DFT results

Ti2Pd3Ag (P4/mmm) / r²SCAN / volume 15.8 Å³ per atom
Sc(OH)I2·5H2O (P-1) / r2SCAN+rVV10 / volume 12.9 Å³ per atom
protactinium neptunium oxide Pa2NpO7 (R-3m) / r²SCAN / volume 13.5 Å³ per atom
Pd5Pt2Cu4 (C2/m) / r²SCAN / volume 13.8 Å³ per atom
C5H6NO7V3 (P21) / r2SCAN+rVV10 / volume 11.0 Å³ per atom; vs observed: volume = 11.53 Å³/atom (296 K, diffraction)
intermetallic ZrPd5Sn (P4/mmm) / r²SCAN / volume 17.3 Å³ per atom
silver mercury sulfide AgHgS (C2/m) / r2SCAN+rVV10 / volume 23.0 Å³ per atom
intermetallic LaMg7 (P-6m2) / r²SCAN / volume 25.6 Å³ per atom
intermetallic V4Rh3Pt (Pmma) / r²SCAN / volume 13.8 Å³ per atom
La2FeAl3 (P63/mmc) / r²SCAN / volume 21.6 Å³ per atom
HfSe2O8 (P-3m1) / r2SCAN+rVV10 / volume 14.4 Å³ per atom
intermetallic Ti3In2Al (P4/mmm) / r²SCAN / volume 18.1 Å³ per atom
barium cobalt fluoride Ba2CoF6 (C2/m) / r2SCAN+U / volume 15.6 Å³ per atom
Ca3InP (C2/m) / r2SCAN+rVV10 / volume 30.3 Å³ per atom
cobalt palladium silicide CoPdSi4 (R-3m) / r²SCAN / volume 14.0 Å³ per atom
GdCO3F (P-62m) / r²SCAN / volume 11.2 Å³ per atom